Computed values

crystal; symmetry; system; theory; remark; highest optical phonon frequency at Γ [1/cm]; experimental value
SrSnSe3; P63mc; -; DFT-PBE; without LO-TO splitting; 209; -
ordered GeS0.5Te0.5; Pm, no. 6; -; DFT-PBEsol; without LO-TO splitting; 243; -
HfZr2SiO8; Pmm2; -; DFT-PBE; without LO-TO splitting; 704; -
4H-copper; P6_3/mmc, no. 194; -; DFT-PBE; without LO-TO splitting; 237; -
TiPdSi4; R-3m; -; PET-OMat-S (machine-learned potential); without LO-TO splitting; 382; -
HfZrO4; P-4m2; +2.4% uniaxial strain along [001], other dimensions held; DFT-PBEsol; without LO-TO splitting; 654; -
Nb6CN2; P312, no. 149; -; SevenNet-0 (machine-learned potential); without LO-TO splitting; 551; -
NaCaIn3P4; P-43m; -; MACE-MPA-0+D3(BJ) (machine-learned potential); without LO-TO splitting; 359; -
stannite CZTSe; -; -; PET-MAD-S 1.6 (machine-learned potential); without LO-TO splitting; 216; Cu2ZnSnSe4 (I-4): highest zone-centre phonon = 236 cm⁻¹ (powder, Raman)
Sb2SeTe2; -; free-standing 2D crystal, +1% biaxial strain in its plane; PET-OMat-S (machine-learned potential); without LO-TO splitting; 169; -
CuFePt3Ni3; P-4m2, no. 115; -; PET-OMat-S (machine-learned potential); without LO-TO splitting; 251; -
ordered Sc0.75Al0.25N; Cmmm, no. 65; +1% uniaxial strain along [001]; DFT-r2SCAN; without LO-TO splitting; 705; -
Ti2S2Te; I4_1md, no. 109; -; PET-OMat-S (machine-learned potential); without LO-TO splitting; 370; -
wurtzite Si0.5Ge0.5; P6_3mc, no. 186; -2% uniaxial strain along [1-100]; DFT (LDA); without LO-TO splitting; 419; Si0.5Ge0.5 (diamond-type random alloy, Fd-3m): highest zone-centre phonon = 490 cm⁻¹ (film, 300 K, Raman scattering)
InAlAsSb; Pm; -; revPBE+D3(BJ); without LO-TO splitting; 348; -
ordered Hf0.5Zr0.25Ti0.25O2; P-42m, no. 111; -; DFT-PBEsol; without LO-TO splitting; 730; -
YAu2Tl; Fm-3m; at 1 GPa; PET-OMat-S (machine-learned potential); without LO-TO splitting; 99; -
Ta6RhPt; P4/mmm; -; PET-MAD-S 1.6 (machine-learned potential); without LO-TO splitting; 193; -
NaCl-type lanthanum nitride; -; -; SevenNet-l3i5 (machine-learned potential); without LO-TO splitting; 132; -
ordered In0.5Al0.5AsN2; P-4m2, no. 115; -; PET-OMat-S (machine-learned potential); without LO-TO splitting; 513; -
SrTiO3; R3m; -; PET-OMat-S (machine-learned potential); without LO-TO splitting; 543; SrTiO3 (cubic perovskite, Pm-3m): highest zone-centre phonon = 546.1 cm⁻¹ (single crystal, 300 K, FTIR reflectivity)
AgAlSSe; R3m; -; DFT (LDA); without LO-TO splitting; 519; -
GaBPSb; Pmm2, no. 25; -; DFT (LDA); without LO-TO splitting; 713; -
AgTlI2; I4/mcm, no. 140; +1% biaxial strain in the (001) plane; SevenNet-0 (machine-learned potential); without LO-TO splitting; 104; -
HfAl2; Fd-3m, no. 227; -; DFT-PBE; without LO-TO splitting; 486; -
Sb2TaMoO8; I-4, no. 82; -; SevenNet-l3i5 (machine-learned potential); without LO-TO splitting; 800; -
sodium chloride; -; -1% uniaxial strain along [001]; revPBE; without LO-TO splitting; 144; NaCl (Fm-3m): highest zone-centre phonon = 164 cm⁻¹ (film, far-infrared transmission)
ordered In0.5Al0.5P0.5As0.5; P3m1, no. 156; -2.4% biaxial strain in the (0001) plane; GFN1-xTB (tight binding); without LO-TO splitting; 428; -
half-Heusler YNiBi; -; +1.5% biaxial strain in the (001) plane; DFT-PBEsol; without LO-TO splitting; 182; -
CaGa2; P63/mmc; +2% biaxial strain in the (0001) plane, other dimensions held; PET-OMat-S (machine-learned potential); without LO-TO splitting; 215; -
ZnLu2O4; I4/mmm; -; MACE-MPA-0 (machine-learned potential); without LO-TO splitting; 768; -
LiMgPdCd; F-43m, no. 216; -; DFT-PBE; without LO-TO splitting; 338; -